Simulation summary

* Sr<sub>3</sub>As<sub>4</sub>Te<sub>4</sub> (#31): r²SCAN+rVV10 volume 32.2 Å^3/atom
* Lu<sub>3</sub>Hf<sub>2</sub>N<sub>4</sub> (#164): r²SCAN volume 14.0 Å^3/atom
* BiAlB<sub>2</sub>O<sub>6</sub> (#15): r²SCAN volume 9.1 Å^3/atom
* ZnGeN2 (P-4m2): HSE volume 11.3 Å^3/atom; vs measured: ZnGeN2 (Pna21): volume 11.40 Å³/atom (diffraction)
* CuNbS<sub>3</sub> (#62): r²SCAN volume 20.0 Å^3/atom
* Ca<sub>5</sub>Ge<sub>2</sub>Se<sub>2</sub>S<sub>5</sub> (#11): r²SCAN volume 23.1 Å^3/atom
* La<sub>4</sub>O<sub>5</sub>Se (#164): r²SCAN volume 18.5 Å^3/atom
* Ba3Sr2Sc4WO13 (P4/mmm): r²SCAN volume 14.5 Å^3/atom
* LiGa<sub>3</sub>Te<sub>5</sub> (#198): r²SCAN+rVV10 volume 29.2 Å^3/atom
* DyPaO<sub>4</sub> (#141): r²SCAN volume 12.8 Å^3/atom
* Fe2VGa (Fm-3m): r²SCAN volume 12.2 Å^3/atom
* Ba2ZrTiS6 (P21/c): r²SCAN+rVV10 volume 23.5 Å^3/atom
* Sr<sub>4</sub>NiGe<sub>3</sub>Te<sub>4</sub>O<sub>24</sub> (#149): r²SCAN volume 13.4 Å^3/atom
* TlSc<sub>3</sub>Ta<sub>11</sub>C<sub>7</sub>S<sub>14</sub> (#146): r²SCAN volume 20.0 Å^3/atom
* K<sub>2</sub>BeSiH<sub>6</sub> (#156): r²SCAN volume 16.6 Å^3/atom
* 2H-YCuO<sub>2</sub> (#194): r²SCAN volume 15.3 Å^3/atom
* Hf<sub>2</sub>TiAu<sub>2</sub>C<sub>2</sub> (#166): r²SCAN volume 14.9 Å^3/atom
* CuAsO3 (R-3): r²SCAN+D4 volume 10.3 Å^3/atom
* NaInSi<sub>2</sub>O<sub>6</sub> clinopyroxene: HSE volume 11.7 Å^3/atom; vs measured: volume 11.59 Å³/atom (diffraction)
* KBeN (#64): r²SCAN volume 13.5 Å^3/atom
* ordered InPSe1.5S2.5 (P21, monoclinic): HSE06+D3 volume 24.4 Å^3/atom
* Ga(OH)2F (P-1): vdW-DF3-opt2 volume 8.4 Å^3/atom
* Tl<sub>2</sub>NbV<sub>5</sub>O<sub>16</sub> (#11): r²SCAN volume 14.3 Å^3/atom
* Sc<sub>4</sub>ZrN<sub>5</sub> (#87): r²SCAN volume 11.5 Å^3/atom
* Sr<sub>2</sub>PtGe<sub>3</sub> (#25): r²SCAN volume 24.8 Å^3/atom
* Co<sub>15</sub>Pt<sub>5</sub>Cu<sub>3</sub>Ge (#164): r²SCAN volume 12.1 Å^3/atom
* CrTa<sub>12</sub>O<sub>33</sub> (#5): r²SCAN volume 13.7 Å^3/atom
* Pt3Ga5Ge (P3m1): r²SCAN volume 17.5 Å^3/atom
* Pr<sub>3</sub>RhTe<sub>4</sub> (#160): r²SCAN+rVV10 volume 33.7 Å^3/atom
* Na2ReN3 (Cmc21): r²SCAN volume 15.9 Å^3/atom
* ordered Sn<sub>0.25</sub>Ge<sub>0.75</sub>Te (#166): r²SCAN+rVV10 volume 30.1 Å^3/atom
* Y<sub>4</sub>NiS<sub>3</sub> (#13): r²SCAN volume 21.6 Å^3/atom